DFT results

Compound	Symmetry	System	Method	Remark	Result	lab value
rhombohedral strontium titanium oxide	R3m	+1.5% equibiaxial strain in (11-20)	PET-OMat-S+D3(BJ) (machine-learned potential)	-	strain energy E_s 4.627 meV atom⁻¹; average in-plane stress (σ_xx + σ_yy)/2 (tensile > 0) 4.010 GPa	-
orthorhombic P2TiV	Imm2	+1.6% equibiaxial strain in (010)	SevenNet-0 (machine-learned potential)	-	V/N 14.6 A^3/atom	-
Sc2Co21B6	Fm-3m	-	PBE	-	magnetic moment per atom 0.73 μB/atom	-
monoclinic MoO4Ta	P21/c	-	PBEsol	-	V/N 11.3 A^3/atom	-
orthorhombic NbNiPt	Imm2	-	PBEsol	-	crystallographic density D_x 13.55 g/cm³; average distance from each atom to its closest neighbor 2.672 Å; cell length a 2.767 Å; lattice constant b 3.747 Å; c 8.197 Å; ⟨d_NN⟩ (Nb site, 12-fold coordination) 2.718 Å	-
hexagonal B2Cr13Lu3	P6/mmm	-	PBE	-	cell length a 5.083 Å; c 10.92 Å	-
hexagonal WSi2	P6222	+1.6% biaxial strain in the (0001) plane	r²SCAN	doubtful: so small a gap may close between the k-points	computed energy gap 0.05 eV	WSi2 (hexagonal, P6222): band gap = 0.4 eV (film, thermal gap from intrinsic region above 800 K, metastable phase, sheet resistivity vs temperature)
ZnSnCTe	I212121	+2% biaxial strain in the (001) plane	PBE	-	cell length a 5.483 Å; lattice constant b 5.603 Å; c 11.94 Å; crystallographic density D_x 5.864 g/cm³; average distance from each atom to its closest neighbor 2.326 Å; minimum distance from Sn to its nearest neighbors 2.249 Å	-
thortveitite-type magnesium diarsenate	C2/m	-	PET-OMat-S (machine-learned potential)	without LO-TO splitting	highest Γ-point phonon frequency 948 cm⁻¹	highest zone-centre phonon = 1006 cm⁻¹ (powder, highest infrared absorption maximum)
monoclinic Ag2Cs2GeO6Si	C2	-	PBE+D3(BJ)	doubtful: it includes the strain energy of another functional's geometry	ΔE_f -1.49 eV/atom	-
BiS3Sb	-	sheet	PBE+D3(BJ)	-	computed minimum direct band gap 1.301 eV	-
HgGeSe2	-	sheet	LDA	doubtful	work function φ 5.46 eV	-
orthorhombic AlGaIn2P4	Pmm2	-	PBE	-	V/N 23.5 A^3/atom	-
orthorhombic Co3Ni3TiW	Pmm2	with the lattice vectors of TiWRu3Ni3	PBE	-	average distance from each atom to its closest neighbor 2.604 Å; ⟨d_NN⟩ (Co site, 12-fold coordination) 2.647 Å	-
rhombohedral Ru4Si3Sn	R3	with the lattice vectors of Ru4GeSi3	HSE06@PBE	doubtful: the step to a band edge, which was taken from another method's bands, may not hold here	computed minimum direct band gap 0.360 eV	-
GeTaCSn	P3m1	-	PBE	-	lowest Γ-point phonon frequency excluding acoustic modes (imaginary reported as negative) 59.60 cm⁻¹	-
monoclinic C2Ge4Si5Zr	Cm	-	PBE	-	V/N 18.6 A^3/atom	-
trigonal lanthanum scandium oxide	P3m1	-	SevenNet-l3i5 (machine-learned potential)	without LO-TO splitting	highest Γ-point phonon frequency 559 cm⁻¹	-
monoclinic Co3Ge2PtSi2	Pm	-	PET-OMat-S (machine-learned potential)	-	V/N 13.4 A^3/atom	-
tetragonal HS	P41212	-	r2SCAN+D3(BJ)	-	effective mass of electrons 1.31 m_0	-
rocksalt caesium chloride	-	external pressure of 6 GPa	PBEsol	without LO-TO splitting	highest Γ-point phonon frequency 161 cm⁻¹	CsCl (Pm-3m): highest zone-centre phonon = 101 cm⁻¹ (film, far-infrared transmission)
WMoIrCoCu4	Amm2	-1% biaxial strain in the (001) plane	r²SCAN	-	cell length a 4.223 Å; lattice constant b 5.160 Å; c 9.425 Å; crystallographic density D_x 12.70 g/cm³; average distance from each atom to its closest neighbor 2.470 Å; minimum distance from Mo to its nearest neighbors 2.462 Å	-
tetragonal Al2AsSb	P-4m2	with the lattice vectors of Ga2AsSb	PBE+D3	-	C33 89.15 GPa; C44 43.64 GPa; Poisson's ratio (Voigt–Reuss–Hill average) 0.257; polycrystalline longitudinal sound velocity 5.138 km/s; aggregate shear-wave velocity V_S 2.940 km/s; Debye temperature Θ_D from the average sound velocity 326.6 K	-
tetragonal AlRuTi2	P4/mmm	-	MACE-MPA-0 (machine-learned potential)	-	G_H 53.10 GPa; aggregate Young's modulus Y (VRH) 144.4 GPa; C11 270.2 GPa; C12 107.1 GPa; C13 156.4 GPa; C33 180.7 GPa	-
hexagonal hafnium mononitride	P63/mmc	-3% equibiaxial strain in (0001)	PBEsol	-	strain energy E_s 44.03 meV atom⁻¹; average in-plane stress (σ_xx + σ_yy)/2 (tensile > 0) -20.62 GPa	-
Hf3NbO8	I-42m	-	MACE-MPA-0 (machine-learned potential)	without LO-TO splitting	highest Γ-point phonon frequency 657 cm⁻¹	-
orthorhombic AlBiGaN	Pmm2	-	PBEsol	without LO-TO splitting	highest Γ-point phonon frequency 729 cm⁻¹	-
rhombohedral Co2Ni2RuSi10	R-3m	-	SevenNet-l3i5 (machine-learned potential)	-	lowest Γ-point phonon frequency excluding acoustic modes (imaginary reported as negative) 49.08 cm⁻¹	-
Zr2N2ClBr	Pmm2	+0.8% biaxial strain in the (001) plane	PBE+D3(BJ)	without LO-TO splitting	highest Γ-point phonon frequency 627 cm⁻¹	-
NbWS3Te	P3m1	+1.5% biaxial strain in the (0001) plane	PBE	-	near-Fermi-level density of states (DOS, window half-width ≈ 0.2 eV) 0.861 states/eV per atom	-
trigonal AgAuSn2	P-3m1	-	PET-MAD-S 1.6 (machine-learned potential)	-	C44 22.41 GPa; Poisson's ratio (Voigt–Reuss–Hill average) 0.350; polycrystalline longitudinal sound velocity 3.096 km/s; aggregate shear-wave velocity V_S 1.485 km/s; Debye temperature Θ_D from the average sound velocity 174.3 K	-
monoclinic Co2Fe5Ni3	P2/m	uniaxial [010] strain of -1%	PET-OMat-S (machine-learned potential)	-	strain energy E_s 0.460 meV atom⁻¹; stress along the uniaxial loading direction (positive for tension) -1.438 GPa	-